Calculated properties

- berndtite (SnS2) (#164), biaxial ε∥ = +1%, (0001) plane: r²SCAN+D3(BJ) E_strain 2.047 meV per atom, average in-plane normal stress (+ tensile, − compressive) 1.571 GPa
- AlB2-type TaB2 (#191), at 6 GPa: PBE lowest zone-centre optic mode frequency (negative when imaginary) 410.3 cm^-1
- face-centered cubic Pb: PBEsol cell volume per atom 30.1 A^3/atom; vs expt.: volume = 30.33 Å³/atom (diffraction)
- cristobalite-type BAsO4 (#82): PBE cell volume per atom 12.0 A^3/atom; vs expt.: volume = 11.26 Å³/atom (diffraction)
- rock-salt LiBr: PBEsol lattice parameter along the a axis 5.410 angstrom, ρ 3.643 g/cm^3, mean nearest-neighbour (NN) spacing 2.705 angstrom, mean Li–neighbor distance (6 nearest neighbors) 2.705 angstrom; vs expt.: a = 5.5 Å (rock-salt, powder X-ray diffraction), density = 3.46 g/cm³ (theoretical density)
- antifluorite Mg2Si: PBE lowest zone-centre optic mode frequency (negative when imaginary) 255.1 cm^-1
- 1T-PdTe2, at 1 GPa: PBEsol (remark: doubtful: the k-mesh, or the interpolation on it, may be too coarse) electrical resistivity at 300 K 16.9 μΩ cm; vs expt.: PdTe2 (P-3m1) at ambient pressure: resistivity = 23 μΩ cm (single crystal, 295 K, electrical transport)
- hexagonal CdSe, at 0.5 GPa: PBEsol (remark: without LO-TO splitting) highest-frequency Γ mode without LO–TO splitting 188 cm^-1
- InP: PBE cell volume per atom 26.4 A^3/atom; vs expt.: volume = 25.41 Å³/atom (diffraction)
- SrC2 (I4/mmm), on the lattice of CaC2: GW (G0W0 from PBE) calculated Eg (direct) 3.812 eV
- CaC2-type LaC2, biaxial ε∥ = +2%, (001) plane: PBEsol lattice parameter along the a axis 3.970 angstrom, unit-cell parameter c 6.512 angstrom, ρ 5.274 g/cm^3, mean nearest-neighbour (NN) spacing 1.732 angstrom, smallest first-neighbour distance of lanthanum 2.609 angstrom, longest La bond length in the first coordination shell 2.880 angstrom; vs expt.: unstrained LaC2 (CaC2 type, I4/mmm): a = 3.93, c = 6.57 Å; unstrained LaC2 (I4/mmm): density = 5.35 g/cm³ (293 K)
- ordered K0.25Na0.75Br (#221): PBEsol polycrystalline shear wave velocity 1.838 km s⁻¹, Debye characteristic temperature from elastic data 198.9 K
- ZrSiC2 (#156), +1.2% [11-20] uniaxial strain: r2SCAN (remark: doubtful) hole eff. mass (directional harmonic avg.) 0.334 m₀
- ordered Sc0.5Al0.5N (#160), +0.5% [1-100] uniaxial strain: PBEsol average Poisson strain -0.142 %
- ZnSiN2 (#160): GW (G0W0 from PBE) calculated Eg (direct) 2.010 eV
- GaAl3As4 (P-43m): PET-MAD-S 1.6 (machine-learned potential) cell volume per atom 22.9 A^3/atom